Task: estimate the an optimally tuned hybrid with spin-orbit coupling result for monoclinic YLiO₂ (P2₁/c).
Answer: calculated bandgap 6.84 eV

Task: estimate the r²SCAN+U result for triclinic VBiSrO₅ (P1̄).
Answer: magnetic moment 0.00 μB per atom

Q: What does a hydrogen-like model (on r²SCAN's band mass) give for an arsenic-for-tellurium substitution in rhombohedral ordered Sn₀.₂Ge₀.₈Te₀.₈Se₀.₂ (R3m) (remark: a hydrogen-like estimate)?
A: The deepest defect transition level, from the nearer of the VBM and CBM is 0.00 eV and the arsenic acceptor ionization energy is 0.00 eV.

Task: estimate the r²SCAN+rVV10 result for triclinic (C₅H₉N₄)(CH₃O₃S)·H₂O (P1̄).
Answer: D_calc 1.47 g/cc, decomposition energy (negative if stable) 110 meV/atom and E_coh per atom 4.36 eV atom⁻¹

Task: estimate the DD-RSH-CAM with spin-orbit coupling result for orthorhombic BaB₂Se₆ (Cmce).
Answer: calculated difference between the lowest direct and fundamental band gaps (E_dir − E_g) in DD-RSH-CAM 0.00 eV

Task: estimate the r2SCAN result for monoclinic Pd₂Y₅ (C2/c) (remark: the magnetic order is undecided).
Answer: magnetic moment 0.05 μB per atom

Q: What does r²SCAN, against HSE06's band edges give for an osmium-for-vanadium substitution in zircon-type VScO₄?
A: The donor level below the CBM is 0.90 eV, the acceptor ionization energy ΔE_A from the valence band edge is 3.40 eV, the deepest defect transition level, from the nearer of the VBM and CBM is 1.86 eV, the defect PL peak position is 1.43 eV and the classical capture barrier is 0.59 eV.

Task: estimate the r2SCAN result for monoclinic Lu₃₁ScO₆₄ (Cm).
Answer: calculated bandgap 4.29 eV

Task: estimate the r²SCAN+rVV10 result for orthorhombic As₂S₃ (Pnma) (nonmagnetic calculation).
Answer: mean atomic volume 22.0 A^3/atom
Experimentally, As2S3 (P21/c) has a volume of 23.14 Å³/atom (diffraction).

Q: What does r2SCAN give for the (331) face of Ir?
A: The surface energy γ is 2.99 J/m2.

Q: What does r²SCAN+rVV10 give for Rb2MgCl4 (I4/mmm)?
A: The D_calc is 2.84 g/cc, the decomposition energy (negative if stable) is -3 meV/atom and the E_coh per atom is 3.56 eV atom⁻¹.

Q: What does r²SCAN+rVV10 give for the (201) face of monoclinic AuAsTe (C2/m)?
A: The surface energy γ is 0.37 J/m2.

Q: What does HSE06, as a correction to r²SCAN+rVV10 give for the (111) face of cubic NaCs₂AsBr₆ (Fm3̄m) (remark: about 1.0 eV more on a face of like energy)?
A: The ionisation energy calculated with HSE06 is 5.63 eV and the EA (HSE06) is 2.44 eV.

Task: estimate the TASK result for tetragonal GaSiO₃ (I4₁/a).
Answer: calculated smallest vertical gap minus fundamental gap at the TASK level 0.02 eV

Task: estimate the r2SCAN result for tetragonal Y₄As₃S (I4/mmm) (remark: 100% if the elements aren't told apart).
Answer: relative area of the most exposed facet family in the Wulff construction 68 %

Task: estimate the r2SCAN result for boron in an interstitial position in hexagonal Ni₂Si₃ (P6₃/mmc).
Answer: net spin moment change of the simulation cell after inserting one boron atom 0.00 Bohr magnetons

Q: What does r²SCAN+rVV10 give for the (001) face of tetragonal GaHg₂AgTe₄ (I4̄2m)?
A: The CBM depth below vacuum (semi-local functional) is 4.55 eV and the semilocal IP is 4.83 eV.

Q: What does r2SCAN give for orthorhombic CrHfSi (Pnma)?
A: The elastic shear modulus is 97 GPa and the Young's modulus E is 235 GPa.

Q: What does HSE06 give for SmCuO2 (R-3m) (remark: 4f moments left out)?
A: The magnetic moment is 0.00 μB per atom.

Task: estimate the r²SCAN+rVV10 result for orthorhombic OsHo₄Ge (Pnma) (remark: 4f levels left out).
Answer: calculated bandgap 0.00 eV

Task: estimate the r²SCAN+rVV10 result for monoclinic W₂InNaO₈ (P2/c).
Answer: D_calc 7.22 g/cc, decomposition energy (negative if stable) -40 meV/atom and E_coh per atom 5.90 eV atom⁻¹
Experiment gives it a density of 7.14 g/cm³ (X-ray density, X-ray diffraction).

Task: estimate the an optimally tuned hybrid with spin-orbit coupling result for orthorhombic SnTi₃O₈ (Immm).
Answer: calculated bandgap 3.47 eV

Task: estimate the r2SCAN result for trigonal GaLaTeO₆ (P3̄1c).
Answer: magnetic moment 0.00 μB per atom

Q: What does PBEsol give for tetragonal SnCa₃Te₄ (P4/mmm)?
A: The calculated bandgap is 0.60 eV.

Task: estimate the r²SCAN+rVV10 result for the (210) face of luzonite-type In₀.₂₅Ga₀.₇₅P.
Answer: surface energy γ 1.20 J/m2

Task: estimate the r²SCAN+rVV10 result for cubic PdAsS (P2₁3).
Answer: mean atomic volume 17.7 A^3/atom
As measured, PdAsS (P213) has a volume of 17.56 Å³/atom (diffraction).

Q: What does r2SCAN give for tetragonal NbErSi (P4/nmm)?
A: The mean atomic volume is 20.3 A^3/atom.

Task: estimate the G0W0@r²SCAN (with r²SCAN's spin-orbit coupling added) result for tetragonal AgSrTeF (P4/nmm).
Answer: minimum vertical band gap from one-shot GW with spin-orbit coupling 2.38 eV and calculated energy of the minimum direct gap above E_g in G₀W₀ with SO coupling 0.00 eV

Task: estimate the r2SCAN result for tetragonal Pb₃Sr₇N₂ (I4/mmm).
Answer: elastic shear modulus 13 GPa and Young's modulus E 35 GPa

Q: What does r2SCAN give for rhombohedral CoFe₄Ge₂ (R3̄m)?
A: The largest site-resolved magnetic moment is 2.74 Bohr magnetons, the saturation magnetisation μ_0M_s is 1.52 T, the absolute value of the spin polarization at E_F is 32 % and the energy of the lowest non-ferromagnetic order relative to the ferromagnetic state is 23 meV per magnetic atom.

Q: What does BEEF-vdW, on RPBE's structures give for the (210) face of orthorhombic PtZrGe (Pnma)?
A: The O adsorption energy (BEEF-vdW) is -1.19 eV, the BEEF-vdW adsorption energy of OOH is 1.90 eV and the ΔE_O* − ΔE_OOH* (BEEF-vdW) is -3.09 eV.

Task: estimate the a fit to the RPA's screening (on r²SCAN's bands) result for orthorhombic TiSc₂O₅ (Cmc2₁).
Answer: range-separation parameter of the model dielectric function 1.39 Å⁻¹